Computed values

In the lab, GaF3 (R-3c) shows a volume of 11.77 Å³/atom (293 K, diffraction). According to DFT-PBEsol, gallium(III) fluoride (R-3c) has a mean atomic volume of 11.8 Å3/atom. At the DFT (LDA) level, ZrSiN2O (Cc) shows a mean atomic volume of 15.1 Å3/atom. According to DFT (LDA), GaIn (R-3m) has a mean atomic volume of 21.6 Å3/atom. At the PET-OMAD-S (machine-learned potential) level, SiPb (I-4m2) shows a mean atomic volume of 23.6 Å3/atom. When LiNbO3 (R-3) is measured, the volume is 11.26 Å³/atom (diffraction). At the revTPSS level, ilmenite-type lithium metaniobate shows a mean atomic volume of 11.4 Å3/atom. At the PET-OMat-S (machine-learned potential) level, WPdSr2O6 (Fm-3m) shows a mean atomic volume of 13.7 Å3/atom. According to DFT-r2SCAN, SnZrPb2O6 (Amm2) (-1% biaxial strain in the (100) plane) has a mean atomic volume of 14.1 Å3/atom. At the DFT-r2SCAN level, Hf2SnBaO6 (P4/mmm) (at 10 GPa) shows a mean atomic volume of 13.5 Å3/atom. In the lab, unstrained CuAl (C2/m) shows a volume of 14.03 Å³/atom (diffraction). At the PET-OMAD-S (machine-learned potential) level, η2-CuAl (C2/m) (+1.6% uniaxial strain along [100]) shows a mean atomic volume of 13.7 Å3/atom. At the MACE-MPA-0 (machine-learned potential) level, Hf2ZrTiO8 (P-42m) (-1.2% biaxial strain in the (001) plane) shows a mean atomic volume of 10.9 Å3/atom. According to DFT-r2SCAN, FeTh2N3 (Immm) has a mean atomic volume of 14.1 Å3/atom. According to DFT-PBEsol, Pb2FeNbO6 (Fm-3m) (spins alternating (111) planes) has a mean atomic volume of 12.6 Å3/atom. According to DFT-r2SCAN, NbSiC2 (P3m1) (+2.4% biaxial strain in the (11-20) plane) has a mean atomic volume of 12.7 Å3/atom. According to DFT-PBE, Ru2Ta2CN3 (C2/m) has a mean atomic volume of 10.6 Å3/atom. Experiment gives PbAu2Ca2 (P4/mbm) a volume of 24.72 Å³/atom (293 K, diffraction). According to MACE-MPA-0 (machine-learned potential), PbAu2Ca2 (P4/mbm) has a mean atomic volume of 25.7 Å3/atom. At the DFT-r2SCAN level, Co6HfGe3Si3 (P-6m2) (at 6 GPa) shows a mean atomic volume of 12.0 Å3/atom. According to PET-OMat-S (machine-learned potential), AlFe2La3O9 (Cmmm) has a mean atomic volume of 11.9 Å3/atom. According to MACE-MPA-0 (machine-learned potential), Al5GaSb6 (Pmm2) has a mean atomic volume of 29.9 Å3/atom. Experimentally, Cr2Te3 (P-31c) has a volume of 24.27 Å³/atom (diffraction). At the CHGNet 0.3.0 (machine-learned potential) level, dichromium tritelluride (P-31c) shows a mean atomic volume of 25.8 Å3/atom. According to DFT-PBE, Ga2AlN3 (Cc) (-1% biaxial strain in the (001) plane) has a mean atomic volume of 11.2 Å3/atom. Experimentally, Ag3AsSe3 (R3c) at ambient pressure has a volume of 23.06 Å³/atom (diffraction). According to PET-MAD-S 1.6 (machine-learned potential), Ag3AsSe3 (R3c) (at 4.5 GPa) has a mean atomic volume of 21.0 Å3/atom. In the lab, LiTaO3 (R3c) shows a volume of 10.56 Å³/atom (diffraction). According to DFT-PBE, ilmenite-type lithium metatantalate has a mean atomic volume of 11.5 Å3/atom. At the Tersoff (force field) level, wurtzite SiGe (P63mc) (-1.2% biaxial strain in the (11-20) plane) shows a mean atomic volume of 20.9 Å3/atom. According to DFT-PBE, GeSi2N4 (Cc) (+0.8% uniaxial strain along [100]) has a mean atomic volume of 10.4 Å3/atom. According to DFT-PBEsol, Pb8STe7 (Pmmm) has a mean atomic volume of 32.4 Å3/atom. In experiments on unstrained V5B2Si (I4/mcm), the volume is 11.38 Å³/atom (diffraction). At the DFT-PBE level, V5B2Si T2 phase (+2% uniaxial strain along [110]) shows a mean atomic volume of 11.4 Å3/atom. According to DFT (LDA), Be2PbGe2 (P4/nmm) (+1.5% uniaxial strain along [100]) has a mean atomic volume of 16.3 Å3/atom. At the GFN1-xTB (tight binding) level, Al3InAs4 (Amm2) shows a mean atomic volume of 22.0 Å3/atom. At the PET-OMat-S (machine-learned potential) level, GaIn3Te2Se2 (F222) (+0.5% biaxial strain in the (100) plane) shows a mean atomic volume of 30.7 Å3/atom. At the revPBE level, NbSF2 (P4/mmm) shows a mean atomic volume of 20.1 Å3/atom. According to DFT-r2SCAN, InAu2 (P63/mmc) (at 5 GPa) has a mean atomic volume of 18.4 Å3/atom. According to optB88-vdW, Bi2PbTe4 (I-4m2) (at 3 GPa) has a mean atomic volume of 35.0 Å3/atom.